| Compound | Symmetry | System | Theory | Result | experimental value |
|---|---|---|---|---|---|
| Cd1 Zn2 Zr1 | P4/mmm | (111) surface | r2SCAN meta-GGA | surface energy γ 1.35 J/m² | - |
| Nb7Te6 | P-1 | - | r2SCAN meta-GGA | magnetization M 0.00 μ_B/atom | - |
| B2 FeSi | - | (110) surface, NSP calculation | r2SCAN meta-GGA | electron work function 4.97 eV | - |
| Sm5 Tl2 | C2/c | - | r2SCAN meta-GGA | elastic shear modulus 17 GPa; Young's modulus (Y) 45 GPa | - |
| Ba24Sr11ScO36 | Pmm2 | (110) surface | r2SCAN meta-GGA | surface energy γ 0.40 J/m² | - |
| ZrTi3 | P63/mmc | (10-12) surface | r2SCAN meta-GGA | surface energy γ 2.10 J/m² | - |
| Ba2 Mg1 O8 P2 | P2₁/c | - | r2SCAN meta-GGA | V/N 14.7 Å³/atom | volume = 14.52 Å³/atom (293 K, diffraction) |
| Gd1 In1 Pd1 | Pnma | (111) surface | r2SCAN meta-GGA | electron work function 3.45 eV | - |